DFT results

Calculations on O6 Ru2 Sr1 (space group P-31m, no. 162) with GGA-PBEsol yield a volume of 13.5 A^3/atom.
With HSE, we obtain for Sn5Si3Ge2 (space group Cm) a volume of 27.6 A^3/atom.
Calculations on L10 FeNi2Ga (space group I4/mmm) with PET-OMat-S (machine-learned potential) yield a volume of 11.7 A^3/atom.
Calculations on Ni1 W8 (space group I4/mmm, no. 139) with MACE-MPA-0 (machine-learned potential) yield a Voigt–Reuss–Hill shear modulus of 95.64 GPa, a Young's modulus E in the Hill approximation of 260.1 GPa, an elastic constant C11 of 384.2 GPa, an elastic constant C12 of 274.7 GPa, an elastic constant C13 of 251.2 GPa and an elastic constant C33 of 462.9 GPa.
With HSE06+D3, we obtain for C15H10O2 (space group P-1) (at 3 GPa) a volume of 8.2 A^3/atom. In the lab, C15H10O2 (P-1) at ambient pressure shows a volume of 9.78 Å³/atom (296 K, diffraction).
Calculations on As2 Cu1 Na2 Ni1 (space group P-6m2, no. 187) with MACE-MPA-0 (machine-learned potential) yield a bulk modulus B of 44 GPa.
Calculations on Ge5 Sn2 Te7 (space group R-3m, no. 166) (+2% uniaxial deformation along [0001]) with r²SCAN yield a unit cell dimension a of 4.271 Å, a lattice parameter c of 75.44 Å, a mass per unit volume of 6.245 g/cm³, a mean distance to the closest neighbouring atom of 3.029 Å, a shortest Ge–X distance (X in the first shell) of 3.004 Å and a largest Ge–ligand distance in the first coordination shell of 3.012 Å.
Calculations on Fe1 Ni2 Pt3 (space group Cmmm, no. 65) with r²SCAN yield a formation energy of -0.25 eV/atom.
With GGA-PBEsol, we obtain for Au2 Si1 Te3 (space group Cm, no. 8) a volume of 29.3 A^3/atom.
With HSE06+BSE, we obtain for Ca1 Ge1 O7 Si1 Zr1 (space group P1, no. 1) a ground-state direct-exciton binding energy of 1.013 eV, an E_X (lowest bright state) of 5.536 eV and a BSE refractive index at 589 nm of 1.883.
Calculations on SrCaV2O7 (space group C2) with r²SCAN yield a formation energy of -3.01 eV/atom.
Calculations on SnTiS3Te (space group P3m1) with r2SCAN-L (remark: doubtful: it includes the strain energy of another functional's geometry) yield a formation energy of -0.78 eV/atom.
Calculations on rhodium monoarsenide (RhAs) (space group P63/mmc, no. 194) with rSCAN yield a theoretical E_g of 0.00 eV. Measurements on RhAs (B31, Pnma) find a band gap of 0 eV (a metal, no gap).
Calculations on Mg3Sn4GeO8 (space group Pm) (at 4.5 GPa) with r2SCAN0 yield a theoretical lowest direct band-gap energy E_dir of 1.873 eV.
With r2SCAN+D3(BJ), we obtain for CaTiH5 (space group Imma) a net magnetic moment μ of 0.14 μ_B/atom.
With r2SCAN+D3(BJ), we obtain for Zr2PtS6 (space group P-3m1) an elastic constant C13 of 12.84 GPa, an elastic constant C33 of 37.93 GPa, an elastic constant C44 of 13.68 GPa and a Poisson's ratio (Voigt–Reuss–Hill average) of 0.218.